Simulation summary

B2 FeCo [#221] by r2SCAN -> vF (rms) 8.50 10⁵ m/s, plasma frequency ωp along a 7.20 eV, ħω_p,b 7.20 eV, plasma frequency ωp along c 7.20 eV
Sr2Pt5B2 (strontium platinum boride) [#123], (112) surface plane by LDA (remark: perhaps lowered by a distortion) -> surface formation energy 1.07 J m-2
K2Hf4Ta2N9 [C2/m] by r2SCAN+rVV10 -> total magnetic moment per atom 0.00 μB/atom
Cd15SnGe16N32 [#1] by r2SCANh -> calculated VBM–CBM gap 0.93 eV
K5Pt2H2S4O12ICl4 [#8] by r2SCAN -> calculated VBM–CBM gap 1.00 eV
CaFeO3 (calcium iron oxide) [#14] by HSE06 -> max. atomic moment 3.85 μ_B, magnetisation μ0M 0.88 T [measured: ordered moment = 3.5 μB (for Fe, the larger of two sites' moments, by neutron diffraction)]
ramsdellite-type TiO2(001) slab, on: cation by r2SCAN+U -> adsorption energy for H2O bound to a cationic metal or metalloid centre -0.93 eV, adsorption energy for NH3 bound to a cationic metal or metalloid centre -1.13 eV, cation-site adsorption energy of H2O relative to that of NH3 0.20 eV
U3Hf5C8 (uranium hafnium carbide) [#12] by PBEsol -> ρ_calc 13.39 g/cm³, formation energy ΔEcp relative to the most competing phases 48 meV atom⁻¹, density of states at the Fermi energy 0.74 per eV per atom